Calculated properties

* LaYScGa₂ (F222): PBEsol volume 24.9 Å³ per atom
* TaTiMoPt (I4/mmm): PBEsol volume 15.9 Å³ per atom
* Ag2InGaSeTe3 (P1): AM05 volume 30.9 Å³ per atom
* Co₄BC (Fdd2): MACE-MPA-0 (machine-learned potential) (remark: doubtful: it relaxed to a cell whose proportions differ from the given one's by over 8%) volume 9.3 Å³ per atom
* KLaS₂ (R3̄m): r²SCAN+D3(BJ) volume 28.6 Å³ per atom [measured: volume 28.79 Å³/atom (300 K, diffraction)]
* La₃Pt₃InGaSn (Pm): r²SCAN+SOC volume 23.1 Å³ per atom
* ordered GaP₀.₈Sb₀.₂ (I4̄): PET-OMAD-S+D3(BJ) (machine-learned potential) volume 20.8 Å³ per atom
* Pd4NiPt (P1): EAM (force field) volume 14.2 Å³ per atom
* MgPb2SnSe4 (C2/m): PBEsol volume 25.9 Å³ per atom
* Sc4Co (I4/m): r²SCAN volume 21.0 Å³ per atom
* Cs₂ReFBr₅ (I4mm): r²SCAN (remark: not the ground state) volume 34.5 Å³ per atom
* β-HCoO₂: PBEsol volume 7.5 Å³ per atom [measured: HCoO2 (P63/mmc): volume 7.77 Å³/atom (diffraction)]
* enargite-type Cu₃SbS₄: PET-OMAD-S (machine-learned potential) volume 18.9 Å³ per atom [measured: Cu3SbS4 (I-42m): volume 19.49 Å³/atom (diffraction)]
* CuNiV₂O₇ (Cc): PBEsol volume 13.0 Å³ per atom
* Pd₈Al₂Sb (C2/m): PET-MAD-S 1.6 (machine-learned potential) volume 15.3 Å³ per atom
* TaIrCu4 (F-43m): MS-PBEl volume 12.4 Å³ per atom